First-principles data

formula & space group & case & functional & remark & result & lab value \\
\hline
Na3PS4 & I-43m & (001) surface, 17.3 Å film & LDA & - & ionization energy 5.78 eV & - \\
monoclinic soda ash & - & - & GGA-PBEsol & - & atomic volume 11.4 Å³ per atom & volume 11.52 Å³/atom (diffraction) \\
triclinic Al1 As1 In4 P3 Sb1 & P1 & - & PBEsol+D3 & - & electron band mass 0.06 m_e & - \\
tetragonal cobalt disilicide (CoSi2) & P4/mmm & (1 1 0) slab, 7.6 Å film & PET-OMat-S (machine-learned potential) & - & surface energy σ 1.04 J m-2 & - \\
monoclinic In1 N6 Sc5 & C2/m & - & GGA-PBE & - & min. internuclear distance 2.206 Å & - \\
triclinic Bi1 Co2 Cu1 O4 & P-1 & - & GGA-PBE & doubtful & electronic DOS in a window of about ±0.4 eV centered on the Fermi energy 0.331 states/eV per atom & - \\
tetragonal C1 Ge2 Pb2 Sn1 & I-4m2 & - & GGA-PBEsol & - & lattice parameter a 4.152 Å; c 18.08 Å; D_calc 7.357 g/cm3; avg. NN distance rNN 2.507 Å; min. internuclear distance 2.401 Å & - \\
orthorhombic Co1 Ni3 Si8 & Pmmm & Si-site As (As(Si)) (next to 2 Co, 2 Ni and 6 Si), 12.5% As & GGA-PBEsol & - & electronic DOS in a window of about ±0.4 eV centered on the Fermi energy 0.283 states/eV per atom & - \\
C14 Laves phase BaMg2(10-10) & - & 11.4 Å film & GGA-PBEsol & - & surface energy σ 0.52 J m-2 & - \\
hexagonal Cd1 Zn1(11-20) & P-6m2 & 10.2 Å film & GGA-PBE & - & electronic DOS in a window of about ±0.2 eV centered on the Fermi energy 0.325 states/eV per atom & - \\
trigonal Be3 Mg1 O4(11-20) & P3m1 & 4.3 Å film & HSE06@PBE & - & calculated Eg^dir 5.345 eV & - \\
orthorhombic calcium orthoplumbate (Ca2PbO4) & Pbam & - & HSE06@PBE & - & calculated E_gap 2.72 eV & band gap 2.94 eV (orthorhombic, powder) \\
orthorhombic dicobalt carbide (Co2C) & Pnnm & (0 0 1) slab, 7.1 Å film & RPBE & doubtful: it includes the strain energy of another functional's geometry & surface energy σ 3.09 J m-2 & - \\
thallium indium disulfide-II(11-20) & R-3m & 7.7 Å film & WC & - & calculated Eg^dir 0.925 eV & bulk TlInS2 (monoclinic layered, C2/c): smallest direct gap 2.28 eV (300 K, optical measurements) \\
Cd1 Hf1 & - & (110) thin film, about 9 Å thick ({100} on the underlying cubic axes), with Li for the outermost Cd & r²SCAN & - & electronic DOS in a window of about ±0.2 eV centered on the Fermi energy 0.943 states/eV per atom & - \\
rhombohedral Al1 As1 In1 P1 & R3m & In-site Zn (Zn(In)), 1 in 7 & SevenNet-l3i5 (machine-learned potential) & - & energy of substitution -0.05 eV & - \\